DFT results

Task: estimate the PET-OMAD-S+D3(BJ) (machine-learned potential) result for Ba<sub>2</sub>LaNbO<sub>6</sub> (#12) (-3% biaxial strain in the (100) plane).
Answer: E<sub>strain</sub> 21.78 meV/atom and direction-averaged in-plane stress σ<sub>ip</sub> (positive for tension) -7.538 GPa

Task: estimate the PET-OMAD-S (machine-learned potential) result for In5Ga3P3Sb5 (Pm).
Answer: V/N 28.6 Å^3/atom

Q: What does PBEsol give for zinc-blende AlP (F-43m) (+1% biaxial strain in the (110) plane, other dimensions held)?
A: The lowest zone-centre optic mode frequency (negative when imaginary) is 422.0 cm-1, the one-third of the trace of the high-frequency dielectric tensor is 8.357 and the direction-averaged n(0) is 2.891.
As measured, unstrained AlP (F-43m) has an electronic permittivity of 7.5 (300 K). As measured, unstrained AlP (zincblende, F-43m) has a refractive index of 3 (298 K).

Q: What does HSE06 give for CdSnSSe (P4/mmm)?
A: The calculated band-gap energy is 0.00 eV.

Q: What does PBE give for NiTeSe (P3m1) (-1% uniaxial strain along [0001])?
A: The V/N is 21.1 Å^3/atom.

Q: What does MACE-MPA-0 (machine-learned potential) give for IrCo (#166) (-1% biaxial strain in the (0001) plane)?
A: The E<sub>strain</sub> is 6.034 meV/atom and the direction-averaged in-plane stress σ<sub>ip</sub> (positive for tension) is -7.658 GPa.

Task: estimate the AM05 result for rocksalt zirconium nitride.
Answer: D(E) averaged from about 0.2 eV below to about 0.2 eV above E<sub>F</sub> 0.319 states/eV per atom and average v<sub>F</sub> 10.62 10⁵ m/s

Task: estimate the PBE result for CdIn2Te4 (P1).
Answer: enthalpy of formation -0.37 eV/atom

Q: What does BLYP give for rhombohedral BaTiO3 (R3m)?
A: The V/N is 14.1 Å^3/atom.
As measured, it has a volume of 12.85 Å³/atom (diffraction).

Task: estimate the PBE+D3(BJ) result for ordered In<sub>0.75</sub>Ga<sub>0.25</sub>Se (#156) (-1% biaxial strain in the (0001) plane).
Answer: length of lattice vector a 3.922 Å, c-axis length 16.70 Å, mass density 5.449 g/cm³, mean nearest-neighbour (NN) spacing 2.607 Å, smallest first-neighbour distance of indium 2.625 Å and longest In bond length in the first coordination shell 2.786 Å

Q: What does HSE06 give for a 2D form of NbTeSe?
A: The calculated band-gap energy is 0.00 eV.

Q: What does PBEsol give for CsLaSi<sub>4</sub> (#47)?
A: The enthalpy of formation is -0.26 eV/atom.

Q: What does PBE give for ZrCoGa4 (Cmcm)?
A: The enthalpy of formation is -0.38 eV/atom.

Task: estimate the PBE result for Ca<sub>2</sub>V<sub>2</sub>O<sub>5</sub> (#55) (+2.4% uniaxial strain along [100]) (remark: not the ground state).
Answer: magnetic moment per atom 0.41 μ_B/atom

Task: estimate the PBE result for ordered CdS<sub>0.8</sub>Se<sub>0.2</sub> (#119) (remark: doubtful: it includes the strain energy of another functional's geometry).
Answer: enthalpy of formation -0.64 eV/atom

Task: estimate the PBEsol result for germanium monoxide (#166) (on the lattice of NiO).
Answer: elastic constant C<sub>11</sub> 484.7 GPa, elastic constant C<sub>12</sub> 484.8 GPa, elastic constant C<sub>13</sub> 604.1 GPa, elastic constant C<sub>33</sub> 324.3 GPa and elastic constant C<sub>44</sub> 135.0 GPa

Q: What does PBE give for MnFe<sub>3</sub> (#12)?
A: The smallest first-neighbour distance of iron is 2.424 Å and the longest Fe bond length in the first coordination shell is 2.520 Å.

Task: estimate the PBEsol result for a 2D form of Bi<sub>3</sub>SbTe<sub>6</sub>.
Answer: length of lattice vector a 4.309 Å, b lattice parameter 7.474 Å, mean nearest-neighbour (NN) spacing 3.037 Å and height difference Δz between the highest and lowest atoms 7.484 Å

Task: estimate the WC result for LiAlPtSn (#216).
Answer: enthalpy of formation -0.57 eV/atom

Task: estimate the PET-OMat-S (machine-learned potential) result for ordered InP<sub>0.5</sub>Sb<sub>0.5</sub> (#115) (+1.2% shear strain between [100] and [001]).
Answer: lowest zone-centre optic mode frequency (negative when imaginary) 51.24 cm-1

Q: What does PBE0@PBE give for SnSi<sub>2</sub> (#44) (+2.25% shear strain between [010] and [001])?
A: The calculated direct band gap is 1.858 eV.

Q: What does HSE06@PBE give for Li<sub>2</sub>HfWO<sub>6</sub> (#146)?
A: The calculated band-gap energy is 4.87 eV.

Q: What does LDA give for BiSb3S3Te3 (R3m) (-3% uniaxial strain along [100]) (remark: doubtful: the gap is so narrow that the bands may be crossed or inverted)?
A: The calculated band-gap energy is 0.14 eV.

Task: estimate the HSE06 result for ordered ScIn<sub>0.5</sub>Ga<sub>0.5</sub>O<sub>3</sub> (#146) (+1.5% biaxial strain in the (0001) plane).
Answer: calculated band-gap energy 4.72 eV